Sn₃N₄ (space group I4̄3d); DFT-PBEsol; bulk modulus: 77 GPa [observed: Sn3N4 (Fd-3m): bulk modulus 158 GPa (powder, high-pressure X-ray diffraction in argon)]
CeZrO2S2 (space group R3m); PBE+D3(BJ); unit cell dimension a: 3.777 Å; c: 26.36 Å; density: 5.008 g/cm^3; average nearest-neighbor distance ⟨d_NN⟩: 2.362 Å; average layer spacing d_avg: 8.786 Å
thortveitite-type Sc₂Si₂O₇, neutral antisite scandium on the silicon sublattice, cell size N_atoms = 33; DFT-PBEsol; average outward breathing displacement of the defect's nearest neighbours: 0.241 Å; maximum host-atom displacement: 0.391 Å
FeCo₈Se₄S₄ (space group I4/mmm); PET-OMat-S (machine-learned potential); cell volume per atom: 15 Å^3/atom
InGa2Bi3 (space group P3m1), neutral Bi vacancy (next to 4 Ga), 24-atom cell, from the pure elements; PET-MAD-S 1.6 (machine-learned potential); defect formation energy: 2.4 eV
Co₂PtNi₂ (space group R3m); EAM (force field); cell volume per atom: 12 Å^3/atom
CdTe (space group P3m1), neutral tellurium monovacancy, 36-atom supercell, Cd-rich conditions; PET-OMat-S (machine-learned potential); defect formation energy: 1.7 eV
CuPt-ordered GaAlAs2 (space group R3m), Cd substituting for Ga, 1 in 7; SCAN (remark: doubtful: it includes the strain energy of another functional's geometry); substitution energy E_sub: 1.3 eV